First-principles data

ZnVO3 [P-1] by GGA-PBEsol -> volume 14 Å³/atom
TiAl4 [I4/m] by r2SCAN meta-GGA (remark: doubtful: it includes the strain energy of another functional's geometry) -> formation energy -0.2 eV/atom
Sc3SiTe2(010) surface [C2/m], 18.0 Å thick film by HSE12 -> work function 3.6 eV
Nb6VPt [I4/mmm], neutral antisite vanadium on the Nb sublattice (next to 12 Nb, 1 Pt and 1 V), cell size N_atoms = 32 by HSE06 hybrid DFT -> density of states within about 0.4 eV of the Fermi level 0.692 states/eV per atom
Zr3Ge [I-4] by HISS -> density of states within about 0.4 eV of the Fermi level 0.712 states/eV per atom
CsGaH4 [Pnma] by GGA-PBEsol -> theoretical smallest direct gap 4.732 eV
Ta2CuAl5 [P4/mmm], neutral Cu vacancy defect (Vac_{Cu}), 32 atoms per supercell, pure elements as reference by PET-OMat-S (machine-learned potential) -> formation energy 1.5 eV
SrCaSiGeN2 [Pm] by GGA-PBEsol -> mean distance from Ge to its nearest neighbour 1.848 Å, mean distance from Si to its nearest neighbour 1.708 Å
Ba4CaInAl5 [P-6m2], Si at the Al position (Si_{Al}) (4-fold site), 1/20 substitution by MACE-MPA-0 (machine-learned potential) -> substitution energy 0.0 eV
BaAgTeF [P4/nmm], Cd at the Ag position (Cd_{Ag}), 25% Cd-doped by DD-RSH-CAM (remark: doubtful: a missing or small moment may come from starting with too little spin, or none) -> theoretical widest gap near the Fermi level 1.909 eV, net spin moment of the cell 0.000 μB, largest spin moment on one atom 0.000 μB
ordered Hf0.5Ti3.5Mo3 [Pm] by HSE06 hybrid DFT -> theoretical band gap 0.0 eV
NiSn2 [Fm-3m], neutral H interstitial defect (H_{i}), Sn-rich environment, 24 atoms per supercell by OFR2 (remark: doubtful: it includes the strain energy of another functional's geometry) -> formation energy 1.0 eV
Ti5VC3 [Cmmm], neutral V vacancy, 36-atom cell by r2SCAN+D3(BJ)-ATM -> density of states within about 0.4 eV of the Fermi level 0.677 states/eV per atom
WAlO4 [C2/m], Mg at the W position (Mg_{W}), 25% Mg-doped by TPSSh (remark: doubtful) -> theoretical gap between filled and empty levels 0.077 eV
SmScO3 [Pnma] by r2SCAN meta-GGA -> largest spin moment on one atom 4.848 μB
MgRh2Zn2, (100) film, about 14 Å thick (on the ordered crystal's own axes) by r2SCAN meta-GGA -> theoretical band gap 0.0 eV
HfTaGe [P4/nmm] by HSE06 hybrid DFT (remark: doubtful: it includes the strain energy of another functional's geometry) -> formation energy -0.7 eV/atom
NbWMo2 [P4/mmm], neutral H interstitial defect (H_{i}), cell size N_atoms = 32 by r2SCAN meta-GGA -> largest shift of a host atom 0.071 Å
Ti6Al2P [P-62m], neutral P-on-Al antisite, 54-atom cell, from the pure elements by GGA-PBEsol -> formation energy -2.6 eV
RaBiO2I [Cmcm] by HSE06 hybrid DFT -> theoretical smallest direct gap 4.103 eV
La6In2O [Fm-3m], neutral In vacancy defect (Vac_{In}), 36 atoms per supercell, pure elements as reference by r2SCAN meta-GGA -> formation energy 3.5 eV
HfTi3C2 [P-3m1], neutral C vacancy (next to 6 Ti), 36-atom cell by GGA-PBEsol -> density of states within about 0.4 eV of the Fermi level 0.864 states/eV per atom
KNiAu3C6N6 [P312] by DD-RSH-CAM -> theoretical widest gap near the Fermi level 4.774 eV, theoretical gap between filled and empty levels 4.774 eV, largest spin moment on one atom 1.871 μB
WSi(101) surface [P4/nmm], 11.0 Å thick film by r2SCAN meta-GGA -> surface energy 2.7 J/m2
Sr2RuCo3Ge4 [C222], Pb at the Ge position (Pb_{Ge}) (next to 4 Co), 1/12 substitution by HSE06 hybrid DFT (remark: doubtful: it includes the strain energy of another functional's geometry) -> substitution energy 1.3 eV
Ca2BiO4 [Fd-3m], neutral Ca vacancy defect (Vac_{Ca}), 56 atoms per supercell, pure elements as reference by HSE06 hybrid DFT (remark: doubtful: it includes the strain energy of another functional's geometry) -> formation energy 5.2 eV
PbSn2Se2Te [P3m1], (11-20) surface, 6.5 Å film by GGA-PBEsol -> electron affinity 4.1 eV
Rh2Sn [Pnma] by r2SCAN meta-GGA -> volume 16 Å³/atom; vs lab value: volume 15.94 Å³/atom (diffraction)
Sn4P5N3 [R3] by HSE06 hybrid DFT (remark: doubtful: it includes the strain energy of another functional's geometry) -> energy of mixing from SnN2 and SnP2 in the Pa-3 structure 91.38 meV/atom
Pt6PdAl [P4/mmm] by MS-B86bl -> density of states within about 0.4 eV of the Fermi level 0.888 states/eV per atom
LaRhSb2 [C2/m], Pd at the Rh position (Pd_{Rh}), 1/8 substitution by r2SCAN meta-GGA (remark: doubtful: the cells may differ in a second way, such as a distortion that only some of them made, so their differences needn't come from the stated change) -> lattice constant a 6.340 Å, lattice constant b 6.471 Å, lattice constant c 10.47 Å, change in volume per atom 1.061 %
Ag9Cu(110) surface [P4/m], 9.0 Å thick film by DFT-LDA -> theoretical band gap 0.0 eV